DFT results

PBEsol predicts that C49 Si2Zr has an elastic constant C33 of 294 GPa, an elastic constant C44 of 115 GPa and an elastic constant C66 of 117 GPa.
RPBE gives orthorhombic H4Mg10O18Si3 (Pnn2) an isotropic shear modulus of 79.9 GPa, an isotropic Young's modulus of 198 GPa, an isotropic Poisson's ratio of 0.237, an elastic constant C11 of 231 GPa, an elastic constant C12 of 52.8 GPa and an elastic constant C13 of 82.0 GPa. When H4Mg10O18Si3 (superhydrous B, Pnnm) is measured, the shear modulus is 96.99 GPa (Hill average of single-crystal elastic constants) and the Poisson's ratio is 0.24 (Hill average of single-crystal elastic constants).
BLYP predicts that triclinic K2Mo2O7 (P-1) has a formation energy of -2.3 eV per atom.
revPBE+D3 predicts that iridarsenite (As2Ir) has a formation energy of -0.5 eV per atom.
HSE06+D3 gives orthorhombic I a volume of 39 Å³ per atom. When it is measured, the volume is 41.15 Å³/atom (100 K, diffraction).
HSE06 gives 2H-MoSe2 a formation energy of -0.8 eV per atom. In experiments on it, the formation enthalpy is -234.4 kJ/mol (298 K, fluorine combustion calorimetry).
B3LYP gives post-perovskite CaIrO3 a formation energy of -1.9 eV per atom.
BEEF-vdW predicts that bixbyite O3Y2 has a formation energy of -3.6 eV per atom. Experiment gives it a formation enthalpy of -1905 kJ/mol (cubic, thermochemical tables).
r²SCAN gives Ag2In2GeSe6 (Cc) a lattice constant a of 12.874 Å, a lattice constant b of 7.593 Å, a lattice constant c of 12.825 Å and a cell angle β of 109.46 degrees. In the lab, it shows a = 12.692, b = 7.492, c = 12.644 Å (on the paper's own axes).
r²SCAN0 predicts that CrB-type BNb (Cmcm) has a Debye temperature of 802 K. Experiment gives BNb (Cmcm) a Debye temperature of 566 K (0 K).
revPBE predicts that orthorhombic LaTe3 (Cmcm) (remark: it relaxed far from the starting structure) has a formation energy of -1.1 eV per atom.
G0W0 from HSE06 gives orthorhombic CdCs2Ge3S8 (P212121) (cell and ions relaxed in r2SCAN+rVV10) a calculated least direct gap of 4.31 eV. When it is measured, the band gap is 3.38 eV (orthorhombic).